Calculated properties

We ran N12 on Al1 Si1 Ti1 [P3_212] and found that its mean atomic volume is 15 Å³/atom.

When Ge3N4 (phase not stated) is measured, the formation enthalpy is -63 kJ/mol. When γ-Ge3N4 [Fd-3m] is calculated with mBEEF, the formation energy is 0.0 eV/atom.

When cubic K2SiH6 [Fm-3m] is calculated with PET-OMAD-S (machine-learned potential), the mean atomic volume is 13 Å³/atom.

We ran DFT (PBEsol) on V6RhSi [Pm-3] and found that its density of states N(E) averaged over approximately EF ± 0.2 eV is 1.236 states/eV per atom, its Voigt–Reuss–Hill shear modulus is 105.2 GPa, its Young's modulus (Voigt–Reuss–Hill average) is 272.6 GPa, its C11 is 385.4 GPa, its C12 is 140.7 GPa and its C44 is 95.12 GPa.

When Al2 B1 In1 P4 [R3m] (at the lattice parameters of InAl2BAs4) is calculated with HSE06 hybrid DFT, the computed minimum direct band gap is 0.764 eV.

When Au1 Ga6 La1 [P4/mmm] (under an applied pressure of 20 GPa) is calculated with r2SCAN+SOC, the mean atomic volume is 17 Å³/atom.

In the lab, Ge2 Mo1 (phase not stated) shows a band gap of 0 eV (metallic, no gap). When Ge2 Mo1 [Fddd] is calculated with MS2 (remark: doubtful: it relaxed to a cell whose proportions differ from the given one's by over 8%), the computed E_gap is 0.0 eV.

When La3SbBi2 [P-3m1] is calculated with DFT-LDA, the C33 is 81.01 GPa, the C44 is 50.06 GPa, the Voigt-Reuss-Hill Poisson ratio ν_VRH is 0.274, the aggregate compressional wave velocity VP is 3.558 km s⁻¹, the polycrystalline shear wave velocity is 1.987 km s⁻¹ and the Debye characteristic temperature from elastic data is 203.6 K.

When F6 In1 Na1 Ti1 [P312] is calculated with PET-MAD-S 1.6 (machine-learned potential), the mean atomic volume is 17 Å³/atom.

We ran HSE06 hybrid DFT on NiPd3In2 [P-3m1] and found that its mean atomic volume is 16 Å³/atom.

When Li1 O3 Ru1 [P2_1/m] is calculated with DFT (PBEsol), the mean atomic volume is 12 Å³/atom.

When Ba1 Ca1 Cu2 Zn2 [P-3m1] is calculated with PET-MAD-S 1.6 (machine-learned potential), the lowest zone-centre optic mode frequency (negative when imaginary) is 63.13 cm-1.

When C2 N1 Ta1 Zr2 [I4/mmm] is calculated with HSE06 hybrid DFT, the computed E_gap is 0.0 eV.

Experiment gives GaSe (R3m) a band gap of 2.1 eV (Photoluminescence). When gamma-GaSe is calculated with GW (G0W0 from r2SCAN), the computed E_gap is 2.3 eV.

We ran HSE06 hybrid DFT on Ag4 Ga1 In1 Mg2 [P4/mmm] and found that its mean atomic volume is 18 Å³/atom.

When Cd4 Mg1 Se4 Te1 [Imm2] is calculated with PET-OMat-S (machine-learned potential) (remark: without LO-TO splitting), the highest-frequency Γ mode without LO–TO splitting is 278 cm-1.

When Al1 Ga1 Mg1 S1 Se1 Te2 [P1] ((010) in-plane biaxial strain of +1.5%) is calculated with MACE-MPA-0 (machine-learned potential), the elastic strain energy is 2.548 meV per atom and the direction-averaged in-plane stress σip (positive for tension) is 0.929 GPa.

We ran DFT (PBEsol) on Al4 Cd1 Ru3 [Pmmm] and found that its lowest zone-centre optic mode frequency (negative when imaginary) is 95.35 cm-1, its electron-phonon coupling strength λ is 0.197 and its mean free path of electrons at 300 K is 18.09 nm.

Experimentally, PdCu3 (Pm-3m) at ambient pressure has a volume of 12.56 Å³/atom (diffraction). When L12 PdCu3 [Pm-3m] (at 1.5 GPa) is calculated with DFT-LDA, the mean atomic volume is 12 Å³/atom.

We ran PET-MAD-S 1.6 (machine-learned potential) on cubic Hf3N4 [I-43d] (+1.5% uniaxial deformation along [110]) and found that its lowest zone-centre optic mode frequency (negative when imaginary) is 82.09 cm-1.

When Fe3 Zn1 [P-6m2] is calculated with DFT (PBEsol), the C13 is 120.3 GPa, the C33 is 469.9 GPa, the C44 is 113.3 GPa, the Voigt-Reuss-Hill Poisson ratio ν_VRH is 0.261, the aggregate compressional wave velocity VP is 6.881 km s⁻¹ and the polycrystalline shear wave velocity is 3.914 km s⁻¹.

We ran B1WC on ordered BeSe0.5S0.5 [Cmmm] and found that its mean atomic volume is 16 Å³/atom.

We ran HSE06 hybrid DFT on MoSi5C6 [P3m1] and found that its density of states N(E) averaged over approximately EF ± 0.4 eV is 0.110 states/eV per atom.

We ran PET-MAD-S 1.6 (machine-learned potential) on Y3Au2Zn [P4/mmm] and found that its C44 is 32.92 GPa, its Voigt-Reuss-Hill Poisson ratio ν_VRH is 0.320, its aggregate compressional wave velocity VP is 3.672 km s⁻¹, its polycrystalline shear wave velocity is 1.890 km s⁻¹ and its Debye characteristic temperature from elastic data is 221.4 K.